Computed values

PET-OMat-S+D3(BJ) (machine-learned potential) gives C₅H₅BrNO₄Re (P-1) (at 3 GPa) a volume per atom of 10.7 Å³ per atom. Experiment gives C5H5BrNO4Re (P-1) at ambient pressure a volume of 12.58 Å³/atom (293 K, diffraction).
GAM predicts that Al₇Co₅ (Amm2) (+1.5% shear strain between [100] and [010]) has a net magnetic moment μ of 0.31 μB per atom.
r2SCAN meta-GGA predicts that BiCl₆CoRb (P312) (spins ferromagnetic) has a highest spin moment of any atom of 2.603 μ_B.
PET-OMAD-S (machine-learned potential) predicts that LaO₄Ta (Pbca) (remark: doubtful) has a volume per atom of 14.1 Å³ per atom. Experimentally, it has a volume of 13.66 Å³/atom (diffraction).
DFT (PBEsol) gives PbCdSnTe3 (P3m1) (+2.4% biaxial strain in the (0001) plane) a D(E) averaged from about 0.2 eV below to about 0.2 eV above EF of 0.056 states/eV per atom, a strain energy per atom of 6.358 meV atom⁻¹ and a direction-averaged in-plane stress σip (positive for tension) of 1.380 GPa.
r²SCAN+D3(BJ) gives Pt₂S₁₀VZr₂ (P-3m1) a density of 5.236 g/cm^3, an average nearest-neighbour interatomic distance of 2.455 Å, a length of lattice vector a of 3.553 Å, a c-axis lattice parameter of 27.38 Å and a mean distance d_avg of the 6 nearest atoms from the Zr site of 2.539 Å.
HSE06 hybrid DFT predicts that AsB₂Sb (Cm) (+3% uniaxial strain along [100]) has a volume per atom of 16.0 Å³ per atom.
EAM (force field) gives Ag₅Co₆Ta (Cmmm) (remark: doubtful: it relaxed to a cell whose proportions differ from the given one's by over 8%) an arithmetic mean of the Voigt and Reuss shear moduli of 50.26 GPa, a Hill Young's modulus EH of 135.7 GPa, a VRH Poisson's ratio of 0.350, a longitudinal wave speed cL in a polycrystal of 4.583 km s⁻¹, an isotropic aggregate VS of 2.199 km s⁻¹ and a θD from elastic constants of 303.3 K.
optPBE-vdW gives W3Ta2MoAl2 (Pm) a D(E) averaged from about 0.2 eV below to about 0.2 eV above EF of 0.564 states/eV per atom.
B1WC gives BMg₂N₃Zn (P6₃/mmc) a volume per atom of 11.9 Å³ per atom.
HSE12+SOC gives Ge₄Pt₂Ta₃Zr (Cm) (+1% uniaxial strain along [001]) a computed E_gap of 0.00 eV.
HSE06 hybrid DFT gives PbZn2SeTe2 (P3m1) a computed Eg^dir of 1.661 eV.
DFT (PBEsol) gives AsBGaN (Pmm2) a D(E) averaged from about 0.2 eV below to about 0.2 eV above EF of 0.346 states/eV per atom and a ⟨vF⟩ of 5.927 10⁵ m/s.
BEEF-vdW predicts that Al₂CuTi₂ (R3m) (+1% uniaxial strain along [0001]) has a D(E) averaged from about 0.2 eV below to about 0.2 eV above EF of 0.842 states/eV per atom.
B3PW91 predicts that CaCl₆SbTl (P312) has a computed Eg^dir of 4.559 eV.
DFT (PBEsol) predicts that CsMg2Cu2As3 (Pmmm) (at 1 GPa) has a volume per atom of 22.1 Å³ per atom.
DFT (PBEsol) gives AgAl₅CuIr (P3m1) a D(E) averaged from about 0.2 eV below to about 0.2 eV above EF of 0.336 states/eV per atom.
DFT (PBEsol) predicts that As₂NiSrTi (I-4m2) (on the lattice of SrVNiAs2) has an average nearest-neighbour interatomic distance of 2.595 Å and a mean distance d_avg of the 4 nearest atoms from the Ti site of 2.438 Å.
r²SCAN+D3(BJ) predicts that C4H6Se2 (Fdd2) has a density of 2.171 g/cm^3, an average nearest-neighbour interatomic distance of 1.236 Å, a length of lattice vector a of 6.976 Å, a unit-cell parameter b of 35.12 Å, a c-axis lattice parameter of 5.297 Å and an average distance from the Se site to its first coordination shell of 1.470 Å.
mBEEF gives Pd5Bi (Cmme) (remark: doubtful: it includes the strain energy of another functional's geometry) a formation energy per atom of -0.21 eV atom⁻¹.
DFT-LDA predicts that PdSn (P6/mmm) has a formation energy per atom of -0.43 eV atom⁻¹.
r2SCAN meta-GGA gives AuLiMn (I4mm) (spins up-up-down) a D(E) averaged from about 0.4 eV below to about 0.4 eV above EF of 0.428 states/eV per atom, a near-EF spin polarization of -11.52 %, a highest spin moment of any atom of 4.188 μ_B and an energy difference ΔE with respect to the FM-initialised solution of 77.83 meV per Mn atom.
DFT (PBEsol) gives Pd3ZnO6 (Cmmm) (-1.5% uniaxial strain along [010]) an optical transition energy (median) of 2.371 eV, a strain energy per atom of 2.034 meV atom⁻¹ and a uniaxial stress (+ tensile, − compressive) of -3.809 GPa.
SCAN predicts that AlB₂Fe₂ MAB phase (+2.4% uniaxial strain along [100]) has a D(E) averaged from about 0.2 eV below to about 0.2 eV above EF of 0.167 states/eV per atom, a near-EF spin polarization of 43.69 % and a highest spin moment of any atom of 1.596 μ_B. When unstrained AlB2Fe2 (orthorhombic AlB2Fe2 type, Cmmm) is measured, the ordered moment is 1 μB (powder, for Fe, magnetometry).